r²SCAN run on iron mononitride (FeN) (Fm-3m) finished: density ρ = 6.16 g/cm³, cohesive energy of the solid = 4.65 eV per atom, D(EF) = 0.11 per eV per atom
r²SCAN run on CeSn3 (Pm-3m) finished: formation energy = -0.5 eV per atom; vs experiment: formation enthalpy -234 kJ/mol (give or take 0.021, by direct calorimetry)
G0W0@r2SCAN, before the exciton run on cubic perovskite cesium calcium fluoride (Pm-3m) finished: calculated fundamental gap from G0W0 without electron–hole interaction = 11.40 eV
r2SCAN+rVV10, from the Fermi surface run on IrTh2Cl2 (P-3m1) finished: direction-averaged plasma frequency = 2.53 eV
r²SCAN run on iron(III) iodate (Fe(IO3)3) (P63) finished: density ρ = 5.05 g/cm³, signed distance to the hull of all other phases (positive above) = 30 meV per atom, cohesive energy of the solid = 3.13 eV per atom; vs experiment: Fe(IO3)3 (phase not stated): density 4.8 g/cm³ (293 K)
GGA-PBE run on Be2CsF5 (P321) finished: net magnetization = 0.0 Bohr magnetons per atom
GGA-PBE run on IrBaSi (P213) finished: formation energy = -0.7 eV per atom
r²SCAN run on B1 scandium nitride finished: formation energy = -2.2 eV per atom; vs experiment: formation enthalpy -284.5 kJ/mol (single crystal, 298 K)
r²SCAN run on AgMnLi2P2 (P4/nmm) finished: net magnetization = 0.0 Bohr magnetons per atom
r²SCAN run on Co3LiN (Pm-3m) finished: density ρ = 6.25 g/cm³, signed distance to the hull of all other phases (positive above) = 135 meV per atom, cohesive energy of the solid = 4.14 eV per atom, D(EF) = 0.18 per eV per atom
r²SCAN run on Au2LiF6 (C2/c) finished: maximum on-site magnetic moment = 0.47 Bohr magnetons, μ0M = 0.00 T, energy advantage of parallel spin alignment over the best alternative arrangement = -3 meV per magnetic atom
r2SCAN+rVV10 run on Cs2Hg6S7 (P42nm) finished: density ρ = 6.62 g/cm³, signed distance to the hull of all other phases (positive above) = 74 meV per atom, cohesive energy of the solid = 2.31 eV per atom; vs experiment: density 6.789 g/cm³ (215 K, X-ray density)
r2SCAN+rVV10 run on EuLiCl3 (R3c) finished: cell volume per atom = 23 A^3/atom
r²SCAN run on barium oxide (BaO) (P4/nmm) finished: cell volume per atom = 18 A^3/atom
DD-r2SCANH with spin-orbit coupling run on Th3Pb7Si6O25 (P1) finished: calculated Eg = 4.8 eV
r²SCAN run on TcP2O7 (Pa-3) finished: maximum on-site magnetic moment = 1.68 Bohr magnetons, μ0M = 0.00 T, energy advantage of parallel spin alignment over the best alternative arrangement = -8 meV per magnetic atom